DFT results

compound  symmetry  case  method  remark  magnetization M [Bohr magnetons per atom]  experiment
cadmium cobalt oxide (Cd3CoO4)  Pm-3m  -  PBEsol  not the ground state  0.38  -
intermetallic Pt2PdNi3(11-20) slab  P3m1  8.0 Å film  WC  -  0.56  -
intermetallic MnIr4(001) slab  I4/m  3.8 Å film  HSE06  not the ground state; doubtful  1.05  -
intermetallic Co2Al3  I4/mmm  -  r2SCAN  -  0.23  -
Mg3MnO4  I4/mmm  (100) surface, 6.4 Å film  BEEF-vdW  not the ground state  0.62  -
MnTlSbI6(11-20) slab  P312  11.3 Å film  r²SCAN+rVV10  -  0.56  -
manganese monogermanide(10-10) slab  P6/mmm  11.6 Å film  PBEsol  -  0.95  -
Ni5Ge  Cmmm  -  WC  -  0.10  -
FeCo5Zn2  I4/mmm  (100) surface, 3.9 Å film  r2SCAN  -  1.45  -
MnMg4STe4(100) slab  I-4  19.7 Å film  HSE06  -  0.50  -
intermetallic NbIr  -  film with its surfaces parallel to the (101) planes, about 9 Å thick, with V for the outermost Nb  MGGAC  -  0.41  -
intermetallic Co2Ni(001) slab  I41/amd  10.3 Å film  PBEsol  -  1.37  -
intermetallic Co2PdPtNi8  C2/m  -  r2SCAN  -  0.90  -
barium iron lead oxide (Ba3Fe2PbO9)  P-3m1  -  LAK  -  0.53  -
intermetallic Rh3Ni(110) slab  Pmmm  6.5 Å film  HSE06  -  1.16  -
intermetallic Pu2Ni2Sn  P4/mbm  -  PBEsol+SOC  not the ground state  1.83  -
intermetallic FePt2Zn(110) slab  P4/mmm  9.8 Å film  HSE06  -  0.95  -
uranium oxysulfide  P4/nmm  -  r²SCAN+SOC  -  0.62  -
intermetallic IrNi4(110) slab  I4/m  11.9 Å film  HSE06  -  0.93  -
RuRhCo  I4mm  (100) surface, 9.2 Å film  BEEF-vdW  doubtful  0.53  -
intermetallic FeMnCo2Ni8  P-31m  -  WC  -  1.15  -
intermetallic Pd3Ni7(110) slab  C2/m  10.4 Å film  PBEsol  -  0.60  -
silver copper fluoride (AgCuF6)  R-3  (11-20) facet, 10.5 Å film  HSE06  -  0.00  -
titanium chromium aluminum carbide (Ti4CrAlC2)  P-6m2  -  HSE06  -  0.28  -
intermetallic NbMnRuIr(110) slab  F-43m  4.4 Å film  PBEsol  -  0.93  -
intermetallic Ru2Co2CuAl5(101) slab  P4/mmm  11.6 Å film  r2SCAN  -  0.18  -
Mn3CoNi4Al8  I4/mmm  -  PBEsol  -  0.30  -
Mn2AuC  R-3m  -  HSE03  -  1.46  -
BaCoAuP  P4/nmm  (100) surface, 5.7 Å film  BEEF-vdW  -  0.00  -
MnAl3  -  (100) film, about 9 Å thick, with Ga for the outermost Al  r2SCAN  -  0.56  -
CoPd  P-3m1  -  WC  -  1.04  CoPd (alloy, Fm-3m): saturation moment per atom 1.165 μB (magnetic induction)
intermetallic CoPt(001) slab  P4/nmm  14.4 Å film  HSE12s  doubtful: the cells may be in different spin or electronic states, so their differences needn't come from the stated change  1.23  -